DFT results

r2SCAN+rVV10 predicts that a neutral lithium antisite on the lead site (next to 13 Li and 1 Pb) in Li$_{7}$Pb$_{2}$ in Cmmm (36-atom cell) has a density of states within about 0.4 eV of the Fermi level of 0.211 states/eV per atom.
rev-vdW-DF2 predicts that an ultrathin sheet of BP in P6$_{3}$/mmc (3 layers) has an electron affinity of 5.15 eV.
DFT (LDA) gives a copper substitutional on platinum in K$_{2}$PtS$_{2}$ in C2/m (1 in 7) a substitution energy of 1.01 eV.
DFT-r2SCAN predicts that the (11-20) surface of NaLaO2 in R-3m (7.2 Å film) has an electron affinity of 0.93 eV.
MACE-MPA-0 (machine-learned potential) predicts that Heusler ScCu$_{2}$In has a volume of 16.7 Å³ per atom. In experiments on it, the volume is 16.09 Å³/atom (diffraction).
DFT-r2SCAN predicts that ScInN$_{2}$ (110) in P4/mmm (4.5 Å film) has an electron affinity of 3.58 eV.
DFT-PBEsol predicts that In$_{4}$P$_{2}$AsSb (010) in Cm (10.9 Å film) has an electron affinity of 4.24 eV.
DFT-PBEsol predicts that a neutral aluminum antisite on the gallium site (site 2 of 2) in Ga$_{3}$AlP$_{4}$ in Pmm2 (32-atom cell) has a mean outward shift of the defect site's first shell of neighbours of 0.006 Å and a largest shift of a host atom of 0.007 Å.
DFT-PBEsol predicts that the (11-20) surface of HfOTe in P3m1 (8.8 Å film) has a surface energy of 0.48 J/m².
DFT-PBE gives a film, in (100) orientation, of WNb (about 10 Å thick, with Ta for the outermost Nb) a density of states within about 0.2 eV of the Fermi level of 1.205 states/eV per atom.
DFT-PBEsol predicts that PbMgSe$_{2}$ (11$\bar{2}$0) in R$\bar{3}$m (6.1 Å film) has a surface energy of 0.65 J/m².
DFT-r2SCAN predicts that Nb substituting for Ti in Ba4Ti2PtO10 in Cmce (1 in 4) has a calculated widest gap near the Fermi level of 1.159 eV and a calculated gap between filled and empty levels of 0.933 eV.
optB86b-vdW predicts that the (0001) surface of hcp Pd in P63/mmc (11.4 Å film) has a calculated band gap of 0.00 eV. In experiments on bulk Pd (Fm-3m), the band gap is 0 eV (a metal, no gap).
LDA (VWN) gives the (10-10) surface of hcp Ru in P63/mmc (4.7 Å film) a density of states within about 0.2 eV of the Fermi level of 1.442 states/eV per atom.
HSE06@PBE gives a phosphorus substitutional on oxygen in scheelite SrWO$_{4}$ in I4$_{1}$/a (1 in 16) a calculated widest gap near the Fermi level of 1.831 eV, a calculated gap between filled and empty levels of 1.366 eV, a net spin moment of the cell of 1 μB and a largest spin moment on one atom of 0.260 μB.
DFT-PBE gives AgAl in P$\bar{6}$m2 a density of states within about 0.2 eV of the Fermi level of 0.247 states/eV per atom and a mean Fermi velocity of 10.27 10⁵ m/s.
DFT-PBEsol predicts that Bi substituting for Mo in 2H-MoSe2 in P63/mmc (1 in 8) (remark: doubtful: it includes the strain energy of another functional's geometry) has a substitution energy of 5.33 eV.
SCAN gives the (111) surface of Fe in Fm-3m (9.8 Å film) (remark: doubtful) a calculated band gap of 0.00 eV. As measured, bulk Fe (Im-3m) has a band gap of 0 eV (a metal, no gap).
DFT-PBEsol gives TiSi in Cmmm a volume of 14.1 Å³ per atom.
DFT-PBE predicts that t-Te (0001) (10.0 Å film) (remark: doubtful) has a mean distance to the nearest neighbour of 2.807 Å and a shortest distance between two atoms of 2.724 Å.
DFT-PBEsol gives Ge2SnSiO8 in P1 a volume of 18.2 Å³ per atom.
DFT-PBE gives Y$_{3}$TlZnAs$_{4}$ in P$\bar{4}$3m a formation energy of -0.77 eV per atom.
DFT-PBE predicts that alpha-GaN (10$\bar{1}$0) (5.5 Å film) (remark: doubtful: it includes the strain energy of another functional's geometry) has a surface energy of 1.58 J/m².
DFT (LDA) gives a neutral native gallium interstitial in Ga$_{2}$ScInO$_{6}$ in R3 (40-atom cell) a calculated widest gap near the Fermi level of 1.920 eV and a calculated gap between filled and empty levels of 0.000 eV.